First-principles data

CsLiPbO$_3$ [No. 11] by r2SCAN+rVV10 => volume 16.7 Å³ per atom
Bi$_2$Th$_3$O$_7$Se$_2$ [No. 166] by r2SCAN+rVV10 => volume 18.2 Å³ per atom
ClO$_2$F$_3$ [No. 62] by r²SCAN => volume 14.1 Å³ per atom
LuBi(BO$_3$)$_2$ [No. 2] by r²SCAN => volume 11.8 Å³ per atom
Na$_3$Tl(PO$_4$)$_2$ [No. 12] by r²SCAN => volume 12.2 Å³ per atom
CuFe2O4 [Cm] by r²SCAN => volume 10.5 Å³ per atom
tantalum borate [No. 59] by HSE06 => volume 11.6 Å³ per atom; vs measured: TaBO4 (I41/amd): volume = 8.82 Å³/atom (diffraction)
Ba$_2$Mn$_3$As$_4$ [No. 11] by r²SCAN => volume 24.6 Å³ per atom
Rb$_2$HgF$_4$ [No. 139] by HSEsol => volume 20.1 Å³ per atom
CuMnVO$_5$ [No. 15] by r²SCAN => volume 11.9 Å³ per atom
sodium hydrogen selenide [No. 40] by r²SCAN => volume 25.2 Å³ per atom
TiNbS$_2$ [No. 44], no spin by r²SCAN => volume 15.2 Å³ per atom
Sr$_2$RuSi$_3$ [No. 69] by PBE => volume 23.5 Å³ per atom
phosphorus oxynitride [No. 160] by PBE => volume 16.2 Å³ per atom
Cs$_2$MgH$_4$ [No. 139] by r²SCAN => volume 19.7 Å³ per atom; vs measured: Cs2MgH4 (Pnma): volume = 23.59 Å³/atom (diffraction)
BiVO4 [C2] by PBE => volume 33.3 Å³ per atom; vs measured: BiVO4 (Pbcn): volume = 13.44 Å³/atom (diffraction)